Within r2SCANh, Sr3Zr2O7 in I4/mmm is found to have a ΔE_f of -3.47 eV per atom. antifluorite beryllium carbide was studied in r2SCAN+rVV10, where its incompressibility equals 208 GPa. NiCuSb2 in P-3m1 was studied in r2SCAN meta-GGA, where its calculated bandgap energy equals 0.00 eV. Within HSE06 hybrid DFT, chalcopyrite InGaP2 in I-42d is found to have a net spin moment of 0.00 μ_B/atom. Sc3SiSe2 in P-3m1 was studied in r2SCAN+rVV10, where its ΔE_f equals -1.52 eV per atom. Within Boltzmann equation in r2SCAN, chalcopyrite BeSiAs2 in I-42d is found to have an off-diagonal share of the lattice thermal conductivity at room temperature from r2SCAN Boltzmann transport of 0.37 %, a κ_L anisotropy (max/min) at room temperature from the r²SCAN phonon BTE of 1.01, a smallest principal value of the lattice thermal conductivity tensor at room temperature from the Boltzmann transport equation with r²SCAN of 123.08 W/m-K, a mean fractional phonon linewidth ⟨Γ/ω⟩ at room temperature from r²SCAN of 0.2 % and a r2SCAN BTE lattice thermal conductivity at room temperature, averaged over x, y and z of 123.60 W/m-K. Li3Pd4Te in Im-3m was studied in r2SCAN+rVV10, where its calculated density equals 8.16 g/cm3, its E_coh per atom equals 3.62 eV per atom and its electronic density of states at the Fermi level N(E_F) equals 0.424 per eV per atom. Within PBEsol, from the optical spectrum, yttrium nickel borocarbide (YNi2B2C) in I4/mmm (wavelength: 633, thickness: 10) is found to have a plasma frequency of the conduction electrons of 4.59 eV. In experiments on YNi2B2C (I4/mmm), the plasma energy is 4.25 eV (reflectance and EELS). MgHgTe2 in R3m (temperature: 300, mass of: Mg, mass: 200.6) was studied in Boltzmann equation in r2SCAN+rVV10, with Mg's mass set to 200.6, where its r2SCAN Boltzmann-transport lattice thermal conductivity κ_lat at room temperature, averaged over x, y and z, with the mass of one element artificially changed equals 1.50 W/m-K, its largest eigenvalue of κ_lat (r2SCAN, phonon BTE, T = 300 K, one element's mass altered) equals 1.52 W/m-K, its lattice thermal conductivity along the least conductive direction at room temperature (BTE, r2SCAN, one element's atomic mass modified) equals 1.45 W/m-K, its lattice thermal conductivity anisotropy κ_max/κ_min at room temperature with one element's mass changed (BTE, r2SCAN) equals 1.05, its isotopically pure average lattice thermal conductivity at room temperature (r2SCAN, BTE, one element's mass changed) equals 1.52 W/m-K and its average frequency-normalised phonon broadening at room temperature from Boltzmann transport in r2SCAN with a modified mass for one element equals 4.20 %. Within r2SCAN meta-GGA, AgCuCdSiSe4 in I-4 is found to have a cell volume per atom of 23.9 Å³ per atom. Within Boltzmann equation in the hybrid HSE06, copper metavanadate (CuV2O6) in P-1 (remark: without scattering by spins) is found to have a HSE06 Boltzmann-transport lattice thermal conductivity anisotropy (highest/lowest direction) at room temperature of 2.48, a lowest principal lattice thermal conductivity (LTC) at room temperature from an HSE06 phonon BTE calculation of 2.33 W/m-K and an average κ_L at room temperature (HSE06, BTE) of 4.12 W/m-K. LaPr3PdCu3 in Pmm2 was studied in Meep, on r2SCAN, where its polarization extinction ratio (PER) of the wire grid at 365 nm equals 24.7 dB and its wire-grid transmittance T at λ = 365 nm equals 65 %. Ga2SbSe4 in P4/nnc was studied in strained cells' levels (r2SCAN, without spin-orbit coupling), where its deformation potential constant E_1 for electrons equals 1.5 eV. SmFe2Ge2 in I4/mmm was studied in r2SCAN, Reuss's bound at 300 K, where its Reuss bulk modulus K_R at room temperature (r2SCAN) equals 104.4 GPa. Within Boltzmann equation in r2SCAN+D4, Ge5Te6 in R-3m (remark: without scattering by electrons; metallic, and in good metals electrons carry most of the heat; the lattice part leaves out scattering by electrons, so may be too high) is found to have a r²SCAN Wiedemann-Franz electronic thermal conductivity κ_el at room temperature of 6.90 W/m-K and a r2SCAN BTE lattice thermal conductivity at room temperature, averaged over x, y and z of 1.66 W/m-K. Within r2SCAN meta-GGA, BaAlGe(10-12) surface in P-6m2 is found to have a surface energy of 0.80 J/m². Within r2SCAN meta-GGA, AgMgInSe3 in C2221 is found to have a calculated density of 4.88 g/cm3, an energy above the convex hull of competing phases of 7 meV/atom and an E_coh per atom of 3.27 eV per atom. Pd20Te7 in R-3 was studied in r2SCAN, intrinsic part, bands filled at 300 K, where its r2SCAN spin Hall conductivity with spin polarization parallel to the spin current equals 188 ħ/e S/cm and its spin Hall conductivity (r2SCAN) equals 463 ħ/e S/cm. Ga2GeO5 in Pnnm was studied in r2SCAN meta-GGA, where its calculated density equals 4.94 g/cm3, its energy above the convex hull of competing phases equals 14 meV/atom and its E_coh per atom equals 4.94 eV per atom. As measured, it has a density of 4.98 g/cm³. Within r2SCANh, AcSiS3 in P21/c is found to have a ΔE_f of -1.75 eV per atom. Re2N in P63/mmc (gap: HSE06, wavelength: 365, period: 100, width: 30, height: 150) was studied in an index that was given by hand (remark: with an index that was given by hand), where its polarization extinction ratio (PER) of the wire grid at 365 nm equals 43.9 dB, its wire-grid transmittance T at λ = 365 nm equals 62 %, its n_film(365 nm) equals 3.52 and its imaginary refractive index k of the film at 365 nm equals 2.72. ZnAs2 in P21/c was studied in Boltzmann equation in the hybrid HSE06, where its HSE06 BTE fraction of phonon thermal conductivity arising from intermode tunneling at room temperature equals 1.79 %, its HSE06 Boltzmann-transport lattice thermal conductivity anisotropy (highest/lowest direction) at room temperature equals 1.28, its lowest principal lattice thermal conductivity (LTC) at room temperature from an HSE06 phonon BTE calculation equals 9.34 W/m-K, its average phonon linewidth as a percentage of frequency at room temperature from a BTE calculation at the HSE06 level equals 1.06 % and its Tr(κ_ph)/3 at room temperature at the HSE06 level equals 10.3 W/m-K. The (211) surface of Zr5Al3 in I4/mcm was studied in r2SCAN meta-GGA, where its work function equals 3.41 eV. Experimentally, Zr5Al3 (phase not stated) has a work function of 3 eV (1550 K, approximate). AlSiCN in P3m1 was studied in r2SCAN meta-GGA, where its cell volume per atom equals 10.3 Å³ per atom. Mg2GaSbN4(110) surface in Pmn21 was studied in r2SCAN+rVV10, where its surface energy equals 1.61 J/m². Within r2SCAN meta-GGA, Ba4Zn3Ga5 in P-6m2 (remark: the magnetic order is undecided) is found to have a largest local moment of 0.06 μ_B, a saturation magnetization of 0.00 T and a spin polarization ratio at the Fermi energy (absolute value) of 8 %. Within r2SCAN meta-GGA, La5Ni6 in Cmmm is found to have a ΔE_f of -0.26 eV per atom. Within Boltzmann equation in r2SCAN, magnesium aluminate (MgAl2O4) in P21/m is found to have an off-diagonal share of the lattice thermal conductivity at room temperature from r2SCAN Boltzmann transport of 11.91 %, a κ_L anisotropy (max/min) at room temperature from the r²SCAN phonon BTE of 2.32, a lattice thermal conductivity along the least conductive direction at room temperature (r2SCAN) of 4.79 W/m-K, a r2SCAN Boltzmann-equation mean phonon linewidth relative to frequency at room temperature of 3.25 % and a r2SCAN BTE lattice thermal conductivity at room temperature, averaged over x, y and z of 7.17 W/m-K. Measurements on MgAl2O4 (spinel, Fd-3m) find a thermal conductivity of 14.6 W/(m K) (298 K). InAlSb2 in I-42d (temperature: 900, bands: hse06, carriers: holes, doping: 19) was studied in phonons at Γ and the response to a field (r2SCAN+rVV10), where its relative permittivity ε_r (static, AMSET input) equals 13.8 and its effective polar optical phonon energy ħω_po equals 24 meV. FeCo2 in P4/mmm was studied in DFT (PBEsol), where its average transport spin polarization P (phonon scattering only) equals 96 %, its max. current spin polarization P_max over all directions (e–ph scattering only) equals 96 %, its abs(mean current spin polarization), e–ph scattering only equals 96 % and its minimum eigenvalue of the electron-phonon resistivity tensor ρ_e-ph at room temperature equals 3.20 μΩ·cm. V2AlN in P63/mmc was studied in r2SCAN meta-GGA, where its net spin moment equals 0.00 μ_B/atom. The (0001) surface of Hf2Pt3Zn in P-3m1 was studied in r2SCAN meta-GGA, where its surface energy equals 1.29 J/m².